Calculated properties

formula & symmetry & method & volume [A^3/atom] & measured \\
\hline
HfInN₃Zn & Cmc2₁ & r2SCAN meta-GGA & 13.2 & - \\
GeSi2Te5 & P-1 & r2SCAN+rVV10 & 33.5 & - \\
B₃Pd & P6₃/mmc & r2SCAN meta-GGA & 8.4 & - \\
Au₂O₅Pb & C2/c & r2SCAN+rVV10 & 13.4 & - \\
Mn₂SeTe₂ & Cmcm & r2SCAN+rVV10 & 24.5 & - \\
Nb₂Te₅ & P2₁/m & r2SCAN+rVV10 & 27.3 & - \\
Cu2ZnRuO4 & C2/m & r2SCAN meta-GGA & 11.7 & - \\
beta1-NiZn & - & r2SCAN+rVV10 & 11.4 & volume 12.19 Å³/atom (diffraction) \\
CaMgCoSnS4 & P21/m & r2SCAN meta-GGA & 22.9 & - \\
CoFe₃Si₄Y₂ & P4/nmm & r2SCAN meta-GGA & 15.3 & - \\
Mg5Mo2O8 & P-3 & r2SCAN+U & 10.2 & - \\
MoS₈Ta₃ & Cm & r2SCAN+rVV10 & 19.1 & - \\
B₃Ta₄ & Pmmn & r2SCAN meta-GGA & 12.2 & - \\
La₂NiO₄ & I4/mmm & r2SCAN meta-GGA & 13.4 & volume 13.61 Å³/atom (diffraction) \\
LiAlSiO₄·H₂O & Pna2₁ & r2SCAN+rVV10 & 10.4 & volume 10.55 Å³/atom (diffraction) \\
CoInF7 & Imm2 & r2SCAN+U+rVV10 & 16.5 & - \\
Cl₄CuHg & P2₁/c & r2SCAN+rVV10 & 21.9 & - \\
Cs₂InK₂LiSn₃ & Cc & r2SCAN meta-GGA & 40.9 & - \\
MoO₄Ta & P-42₁m & r2SCAN+U & 12.0 & - \\
Ge₂Nb & P6₂22 & r2SCAN meta-GGA & 16.2 & - \\
Cr3Ir4MoO20 & P1 & r2SCAN meta-GGA & 10.4 & - \\
CuO₆V₂Zn & C2/c & r2SCAN+U & 12.1 & - \\
HgLu₂O₆Si & P2₁/c & r2SCAN+rVV10 & 12.8 & - \\
Ga₄Si & P2/c & r2SCAN meta-GGA & 19.6 & - \\
Mg₂ScSi₂ & P-3m1 & r2SCAN meta-GGA & 20.7 & - \\
AlTiTaN4 & P21/c & r2SCAN meta-GGA & 10.9 & - \\
Se₃W & Immm & r2SCAN+rVV10 & 30.8 & - \\
Hf2Ni5N & Pmmm & r2SCAN meta-GGA & 12.3 & - \\
ordered Ga₀.₅Al₁.₅O₃ & Cm & r2SCAN meta-GGA & 9.6 & - \\
GaO₄Sc₂ & P2₁/c & r2SCAN meta-GGA & 12.9 & - \\
BiLaO₆Sb & P2₁/c & r2SCAN+rVV10 & 13.9 & - \\
In₂NaPt & Fm-3m & r2SCAN+rVV10 & 18.8 & - \\